Simulation summary

1. trigonal RhCo2 in P-3m1, No. 164: PBEsol (remark: doubtful: it includes the strain energy of another functional's geometry) energy of formation 0.10 eV per atom
2. cubic SrF2 in Fm-3m, -1.5% biaxial strain in the (001) plane: PBE0 calculated smallest direct gap 9.966 eV
3. tetragonal aluminum niobate in P-4m2, No. 115: PBE static permittivity 186.1 [experiment: AlNbO4 (C2/m): static permittivity = 12 (ceramic, microwave frequency)]
4. 2H-copper scandium oxide in P63/mmc, No. 194: GW (G₀W₀@PBEsol) calculated smallest direct gap 3.514 eV [experiment: CuScO2 (3-layer polytype, R-3m): optical gap = 3.88 eV (powder, UV-vis absorption spectra)]
5. monoclinic Zr2TiPdSi4 in Pm, No. 6, (001) biaxial strain, ε = -3.6%: PET-MAD-S 1.6 (machine-learned potential) energy relative to the unstrained cell 30.96 meV/atom, mean in-plane stress, positive in tension -8.380 GPa
6. hexagonal CoSb6Te2 in P-62m, No. 189, P = 4 GPa: r2SCAN+SOC calculated band gap 0.00 eV
7. cubic titanium phosphide in Fm-3m, No. 225: AM05 density of states within about 0.2 eV of the Fermi level 0.619 states/eV per atom, mean Fermi velocity 5.275 10⁵ m/s, shear modulus (Hill average) 88.72 GPa, Young's modulus (Hill average) 222.0 GPa, elastic constant C11 366.2 GPa, elastic constant C12 39.69 GPa
8. rhombohedral ordered AlTe0.5Se0.5 in R3m, No. 160: PBE+D3 calculated smallest direct gap 1.181 eV
9. cubic trivanadium silicide, (111) biaxial strain, ε = +0.5%: PBEsol lowest optical phonon at the zone centre (negative if imaginary) 98.77 cm⁻¹
10. monoclinic titanium orthosilicate in P2, No. 3, applied [100]–[001] shear of +1.5%: r²SCAN (remark: doubtful) mean electron mass 5.67 electron masses
11. orthorhombic La3CoNi2Hg in Cmcm, No. 63: PBE largest spin moment on one atom 0.000 μB
12. monoclinic Ga5AlN6 in Cm, No. 8, (010) biaxial strain, ε = +1.6%: GFN1-xTB (tight binding) energy relative to the unstrained cell 3.971 meV/atom, mean in-plane stress, positive in tension 3.018 GPa
13. tetragonal barium iron niobate in P4/mmm, No. 123: AM05 net moment 0.39 μB per atom
14. monoclinic BiAlS3 in P21/m, No. 11: PET-OMat-S (machine-learned potential) energy of formation -0.67 eV per atom
15. klockmannite copper(II) selenide in P63/mmc, No. 194, P = 10 GPa: PBEsol change in volume -9.670 %
16. monoclinic ordered Ta0.4Nb0.6N in C2/m, No. 12: PBEsol energy of formation -1.17 eV per atom
17. ZnTe in P6422, +0.75% biaxial strain in the (0001) plane: MACE-MPA-0 (machine-learned potential) lowest optical phonon at the zone centre (negative if imaginary) 46.18 cm⁻¹
18. B1 zirconium carbide: PBEsol (remark: without LO-TO splitting) top optical phonon 440 cm⁻¹ [experiment: zone-centre TO phonon = 13 THz (zone-centre optical mode, TO and LO not distinguished)]
19. orthorhombic nickel monosilicide in Pmmn, No. 59, +2.4% strain along [010], no Poisson relaxation: MACE-MPA-0 (machine-learned potential) (remark: doubtful: it relaxed to a cell whose proportions differ from the given one's by over 8%) lowest optical phonon at the zone centre (negative if imaginary) 146.4 cm⁻¹
20. In2AlAsSb2 in Imm2: LDA (remark: doubtful: the gap is so narrow that the bands may be crossed or inverted) calculated band gap 0.06 eV
21. Cd4Se2STe in Pmm2, +3% uniaxial strain along [100]: PBE energy relative to the unstrained cell 3.283 meV/atom, uniaxial stress, positive in tension 1.234 GPa
22. monoclinic ordered In0.2Al0.8Sb in Cm, No. 8: r²SCAN hole mass (harmonic mean over directions) 0.200 m_e
23. tetragonal ordered Ba0.5Sr0.5Hf0.5Ti0.5O3 in P4/nmm, No. 129: r²SCAN bulk modulus 176 GPa
24. orthorhombic AlB3N4 in Imm2, No. 44, P = 4.5 GPa: GFN1-xTB (tight binding) mean electron mass 0.63 electron masses